Calculated properties

crystal; symmetry; case; lab value; theory; remark; result
orthorhombic CdZnO2 (cadmium zinc oxide); C222; -; -; HISS; -; computed Eg (direct) 2.283 eV
tetragonal LiAgAl2Se4 (lithium silver aluminum selenide); I-4; -; -; DFT (LDA); -; cell volume per atom 22.7 Å^3/atom
PbCdSn2Se4; P2/m; -0.75% uniaxial strain along [100]; -; PET-MAD-S 1.6 (machine-learned potential); -; "E(ε) − E(0) 0.246 meV per atom; σ_uniaxial (tensile > 0) -0.389 GPa"
Y2Cu6B; Fm-3m; -; -; DFT-HSE06; -; ΔHf 0.06 eV per atom
rhombohedral BN; -; under biaxial strain of +2% in the (0001) plane; BN (hexagonal (layered), P63/mmc): smallest direct gap = 6.42 eV (film, 300 K, photocurrent excitation spectroscopy); DFT-HSE06; -; computed Eg (direct) 5.944 eV
orthorhombic C3Si2Zr; Imm2; ε_[010] = -1.5%, uniaxial; -; DFT-HSE06; -; "distance from carbon to the furthest atom in its first coordination sphere 2.141 Å; mean strain normal to the load axis 0.543 %"
Ti2WRh; P4/mmm; -; -; vdW-DF-cx; -; "density of states within about 0.2 eV of the Fermi energy 0.658 states/eV per atom; mean Fermi velocity ⟨vF⟩ 3.744 10⁵ m/s"
tetragonal MgPd5Se (magnesium palladium selenide); P4/mmm; lattice fixed to that of MgPd5Te; -; DFT (LDA); -; density of states within about 0.2 eV of the Fermi energy 0.321 states/eV per atom
rhombohedral Mg-Rh-Al compound Mg2RhAl3; R-3m; -; -; PET-MAD-S 1.6 (machine-learned potential); -; "isotropic shear modulus μ (Hill approximation) 62.92 GPa; isotropic Young's modulus in the Voigt–Reuss–Hill (VRH) scheme 152.1 GPa; elastic tensor component C11 160.0 GPa; elastic tensor component C12 46.51 GPa; elastic tensor component C13 40.88 GPa; elastic tensor component C33 211.9 GPa"
SrAgIn; Imm2; -; -; DFT-PBEsol; -; resistivity ρ at 300 K 32.5 micro-ohm cm
monoclinic Cd2GeO4; C2/m; lattice fixed to that of Cd2SnO4; -; r2SCANh; -; computed Eg (direct) 1.353 eV
cubic O2Po; Fm-3m; +3% (001) biaxial strain, out-of-plane dimension fixed; -; SOGGA; -; computed Eg (direct) 2.125 eV
cubic Co3RhSi8 (cobalt rhodium silicide); Pm-3m; -; -; DFT-r2SCAN; -; computed electronic band gap 0.00 eV
tetragonal GaAl4As5 (gallium aluminum arsenide); I-4m2; -; -; WC; -; direction-averaged hole mass mh (harmonic mean) 0.208 m_e
tetragonal B2NP; I-42d; ε_[100] = -2%, uniaxial; -; DFT-r2SCAN; -; "lowest optical-branch frequency at the BZ center (negative for an imaginary mode) 412.6 cm-1; average κL at 300 K 200.5 W/mK; phonon thermal conductivity perpendicular to the c-axis at 300 K 207.4 W/mK; c-axis κ_lat at 300 K 186.6 W/mK; average κL at 300 K (isotopically pure) 216.2 W/mK"
rhombohedral IrNiSi4 (iridium nickel silicide); R-3m; -; -; DFT-PBEsol; -; ΔHf -0.51 eV per atom
tetragonal In2OSi; I-42d; -; -; DFT-HSE06; -; bulk modulus 75 GPa
orthorhombic AlCo4GaGeIn; Pmm2; -; -; DFT-HSE06; -; computed electronic band gap 0.00 eV
orthorhombic AsGaInSb; I2_12_12_1; -; -; DFT-HSE06; -; computed electronic band gap 0.31 eV
trigonal CdSSeZn; P3m1; -; -; DFT-r2SCAN; -; cell volume per atom 24.1 Å^3/atom
rhombohedral Cu4Ni2Sn3Sb3 (copper nickel tin antimonide); R32; -; -; WC; -; ΔHf -0.03 eV per atom
rhombohedral Al4CdP4Se; R3m; -; -; DFT-PBEsol; -; bulk modulus 79 GPa
orthorhombic Cd2HgSnS4 (cadmium mercury tin sulfide); Pmm2; -; -; PET-OMat-S (machine-learned potential); -; lowest optical-branch frequency at the BZ center (negative for an imaginary mode) 22.79 cm-1
monoclinic GePbS6Se2Zr2; Cm; under an applied pressure of 6 GPa; -; HSE06+D3(BJ); -; computed electronic band gap 0.90 eV
tetragonal Nb-Ir compound NbIr4; I4/m; -; -; DFT-PBEsol; -; bulk modulus 342 GPa
orthorhombic Ca2PbTe3 (calcium lead telluride); Immm; -; -; DFT-HSE06; -; frequency of the highest optical mode at Γ in the computed cell 188.9 cm-1
AuAlO2; Pna21; -; -; DFT-PBEsol; without LO-TO splitting; highest optical phonon frequency at Γ 860 cm-1
alpha-AgGaO2; R-3m; -3% uniaxial strain along [0001]; unstrained AgGaO2 (Pna21): volume = 13.59 Å³/atom (293 K, diffraction); DFT-PBEsol; -; cell volume per atom 11.8 Å^3/atom
monoclinic MoSnPtS6 (molybdenum tin platinum sulfide); Cm; -; -; rVV10; -; lowest optical-branch frequency at the BZ center (negative for an imaginary mode) 55.23 cm-1
fluorite-type Br2Sr; -; -; -; DFT-r2SCAN; -; frequency of the highest optical mode at Γ in the computed cell 115.5 cm-1
tetragonal Mg-Sc-Ni compound Mg2Sc2Ni; I4/mmm; +2% (001) biaxial strain, out-of-plane dimension fixed; -; MACE-MPA-0 (machine-learned potential); -; "E(ε) − E(0) 6.736 meV per atom; half-trace of the in-plane stress tensor (compression negative) 2.541 GPa"
L12 Fe3Pt; Pm-3m; -; -; DFT (LDA); -; computed electronic band gap 0.00 eV